Calculated properties

PBE gives rock-salt calcium sulfide ((001) biaxial strain, ε = -0.75%) (remark: without LO-TO splitting) a highest zone-center phonon of 228 cm-1. Experiment gives unstrained CaS (Fm-3m) a highest zone-centre phonon of 232 cm⁻¹ (infrared spectroscopy).

PBE gives ordered Cd0.5Zn0.5O [P3m1, No. 156] ((0001) biaxial strain, ε = +2%) (remark: without LO-TO splitting) a highest zone-center phonon of 492 cm-1.

LDA gives a sheet of InSe (remark: without LO-TO splitting) a highest zone-center phonon of 235 cm-1.

rigid-ion Morse (force field) gives lithium oxide [Pn-3m, No. 224] (remark: without LO-TO splitting) a highest zone-center phonon of 966 cm-1. In the lab, Li2O (antifluorite, Fm-3m) shows a highest zone-centre phonon of 520 cm⁻¹ (powder, Raman spectroscopy).

PBE predicts that ordered In0.5Al0.5Sb0.5As0.5 [R3m, No. 160] (with the lattice vectors of InGaSbAs) (remark: without LO-TO splitting) has a highest zone-center phonon of 291 cm-1.

SevenNet-l3i5 (machine-learned potential) gives AlNbO4 [P2/c] (remark: without LO-TO splitting) a highest zone-center phonon of 798 cm-1.

PBE predicts that Al3PAsSb [P3m1, No. 156] (remark: without LO-TO splitting) has a highest zone-center phonon of 416 cm-1.

r²SCAN predicts that hcp Zn [P63/mmc] (+2.25% biaxial strain in the (11-20) plane) (remark: without LO-TO splitting) has a highest zone-center phonon of 133 cm-1. Experiment gives unstrained Zn (hcp, P63/mmc) a highest zone-centre phonon of 4.57 THz (80 K, Γ3+ mode).

PBEsol predicts that Al2PCl [R-3m, No. 166] (with the lattice vectors of In2PCl) (remark: without LO-TO splitting) has a highest zone-center phonon of 230 cm-1.

PET-OMat-S (machine-learned potential) predicts that ThNi2Si2 [I4/mmm, No. 139] (remark: without LO-TO splitting) has a highest zone-center phonon of 368 cm-1.

GFN1-xTB (tight binding) predicts that ordered Ga0.75Al0.25As [Amm2, No. 38] (applied [100]–[010] shear of +4.5%) (remark: without LO-TO splitting) has a highest zone-center phonon of 317 cm-1.

PET-OMat-S (machine-learned potential) predicts that PtVGeSi [Pm, No. 6] (remark: without LO-TO splitting) has a highest zone-center phonon of 403 cm-1.